According to DFT (PBEsol), B₂AsSb (No. 160) has a conduction-band effective mass of 0.30 mₑ.

At the DFT (PBE) level, zincblende beryllium selenide ((001)-plane biaxial strain: -2.25%, cell clamped out of plane) shows a conduction-band effective mass of 0.34 mₑ.

At the rSCAN level, zinc-blende CdSe (F-43m) shows a conduction-band effective mass of 0.09 mₑ. Measurements on CdSe (F-43m) find an electron mass of 0.119 m_e (film, doped, 10.5 nm, 4.2 K, cyclotron resonance).

According to MS2, AlGa₃N₄ (No. 215) has a conduction-band effective mass of 0.20 mₑ.

According to PBE+D4, calcite-type magnesium carbonate (-1% (0001) biaxial strain) has a conduction-band effective mass of 1.15 mₑ.

According to WC, indium phosphide has a conduction-band effective mass of 0.04 mₑ. As measured, it has an electron mass of 0.077 m_e (conductivity).

According to PBE+D3, antifluorite Li2Te (Fm-3m) (+2.4% uniaxial strain along [111]) (remark: doubtful) has a conduction-band effective mass of 0.31 mₑ.

According to DFT-LDA, lanthanum yttrium oxide (No. 156) (under an applied pressure of 3 GPa) has a conduction-band effective mass of 0.98 mₑ.